anti-ThCr2Si2-type Dy2BiO2, at 5 GPa by GGA-PBEsol => density of states within about 0.2 eV of the Fermi energy 2.789 states/eV per atom, DOS spin polarization near E_F -95.69 %, largest atomic spin magnetic moment 4.758 μ_B
Hf2ZrPd4Ge2Si2 (Immm), on the lattice of Hf2ZrNi4Ge2Si2 by HSE06 => calculated E_g 0.00 eV
SrNiPdSi (P-3m1) by HSE06 (remark: doubtful: it includes the strain energy of another functional's geometry) => E_form -0.62 eV atom⁻¹
monoclinic silver carbonate, +1.5% uniaxial strain along [100], other dimensions held by LAK (remark: doubtful) => directional harmonic mean hole mass ⟨1/m_h*⟩⁻¹ 1.291 m_e
Nb3CrAl2B2 (P3m1) by PET-OMat-S (machine-learned potential) => volume per atom 14.5 Å^3/atom
magnesium orthosilicate (P-3m1), -2.4% biaxial strain in the (0001) plane by r²SCAN => CBM effective mass 0.42 m_e
RhPt5Cu4 (P4/mmm) by PET-OMat-S (machine-learned potential) => C44 84.54 GPa, ν (Hill average) 0.341, longitudinal acoustic velocity (polycrystalline average) 4.252 km/s, transverse sound velocity v_t of the polycrystalline aggregate 2.086 km/s, θ_D from elastic constants 289.3 K
V2GaB (P63/mmc) by PET-OMAD-S (machine-learned potential) => K_0 152 GPa
Au3NbSeTe3 (R3m) by DD-RSH-CAM => calculated E_g 1.53 eV
KInSe2 (I-42d) by M06-SX => calculated E_g 2.36 eV; vs experimental value: KInSe2 (C2/c): optical gap = 2.71 eV (at an unstated temperature, from a Tauc plot of absorption, on a film)
Ti3Mo4 (I4/mmm) by HSE06 (remark: without LO-TO splitting) => top zone-centre optical mode 274 cm-1
PrSCl (P4/nmm), +2.4% shear strain between [110] and [001] by GGA-PBEsol => mean NN distance 2.806 angstrom, minimum first-shell coordination distance d_min of Cl 2.877 angstrom, longest Cl bond length in the first coordination shell 2.950 angstrom